MS-PBEl gives tetragonal intermetallic Ti2AgCu (space group P4mm) a heat of formation of -0.12 eV per atom. rev-vdW-DF2 gives rhombohedral aluminum monotelluride (AlTe) (space group R3m) a heat of formation of -0.39 eV per atom. MS-B86bl gives hexagonal intermetallic YTi2Al6 (space group P6/mmm) a heat of formation of -0.31 eV per atom. r2SCAN meta-GGA predicts that Bi2Te2Se (space group Immm) has a heat of formation of -0.24 eV per atom. As measured, Bi2Te2Se (R-3m) has a formation enthalpy of -102 kJ/mol (at 298 K, by electromotive force measurements). HSE06 hybrid DFT predicts that tetragonal NaCuInGaTe4 (space group I-4) has a heat of formation of -0.54 eV per atom. r2SCAN meta-GGA gives LaPdP (space group F-43m) a heat of formation of -1.13 eV per atom. r²SCAN+rVV10 predicts that beta-divanadium nitride (remark: doubtful: it includes the strain energy of another functional's geometry) has a heat of formation of -1.16 eV per atom. Experimentally, V2N (P-31m) has a formation enthalpy of -0.9138 eV/atom (298 K). SevenNet-0 (machine-learned potential) gives Au3InBi2 (space group I4/mmm) a heat of formation of -0.03 eV per atom. HSE06+D3(BJ) predicts that HfTiSe2Te2 (space group Pm) has a heat of formation of -1.14 eV per atom. DFT-LDA gives tetragonal Rb2TeCl4I2 (space group I4/m) (remark: doubtful: it includes the strain energy of another functional's geometry) a heat of formation of -1.32 eV per atom. optB88-vdW predicts that tetragonal intermetallic Ti2WIn (space group P4/mmm) has a heat of formation of -0.18 eV per atom. AM05 gives hexagonal BaAsSi (space group P-6m2) a heat of formation of -0.54 eV per atom. PET-MAD-S 1.6 (machine-learned potential) predicts that orthorhombic Fr3CsBr4Cl4 (space group Amm2) has a heat of formation of -1.64 eV per atom. optPBE-vdW predicts that tetragonal intermetallic Zr2ZnAl (space group P4/mmm) has a heat of formation of -0.36 eV per atom. r2SCAN meta-GGA gives rhombohedral intermetallic Ca2Pt3Au (space group R-3m) a heat of formation of -0.92 eV per atom. GGA-PBEsol predicts that tetragonal AgCuCdGeSe4 (space group I-4) has a heat of formation of -0.29 eV per atom. SCAN gives Fe8B3C (space group P422) (remark: doubtful: it includes the strain energy of another functional's geometry) a heat of formation of -0.14 eV per atom. GGA-PBEsol gives monoclinic rubidium potassium copper chloride Rb2KCu3Cl6 (space group C2/m) a heat of formation of -1.18 eV per atom. MACE-MPA-0 (machine-learned potential) gives Ba2TiSnS6 (space group Fm-3m) a heat of formation of -1.25 eV per atom. HSE06 hybrid DFT gives tetragonal cesium rubidium telluride Cs3RbTe2 (space group P-4m2) a heat of formation of -1.14 eV per atom. MACE-MPA-0 (machine-learned potential) gives cubic intermetallic NbNiCuAl (space group F-43m) a heat of formation of -0.29 eV per atom. MACE-MPA-0 (machine-learned potential) predicts that tetragonal Mn3Ga has a heat of formation of -0.06 eV per atom. DFT-LDA predicts that AgCu4In (space group F-43m) has a heat of formation of 0.01 eV per atom. MACE-MPA-0 (machine-learned potential) predicts that monoclinic intermetallic Zr5W (space group C2/m) has a heat of formation of 0.08 eV per atom. HSE06 hybrid DFT gives tetragonal manganese gallium nitride (Mn3GaN) (space group P4/mmm) (remark: not the ground state) a heat of formation of -0.24 eV per atom. r²SCAN-L predicts that KBaBi (space group F-43m) has a heat of formation of -0.82 eV per atom. r2SCAN meta-GGA predicts that tetragonal magnesium cadmium telluride MgCdTe2 (space group I-42d) has a heat of formation of -0.81 eV per atom. TPSS predicts that cubic intermetallic MgZrPtAg (space group F-43m) (remark: doubtful: it includes the strain energy of another functional's geometry) has a heat of formation of -0.55 eV per atom. optPBE-vdW gives tetragonal intermetallic Cu8Al (space group I4/mmm) a heat of formation of -0.08 eV per atom. HSE06 hybrid DFT gives tetragonal intermetallic PdAuIn4 (space group P4/mmm) a heat of formation of -0.41 eV per atom. PET-OMAD-S (machine-learned potential) predicts that rhombohedral In4PSb3 (space group R3m) has a heat of formation of -0.07 eV per atom. r2SCAN meta-GGA predicts that LiInO2 (space group R3m) has a heat of formation of -1.88 eV per atom.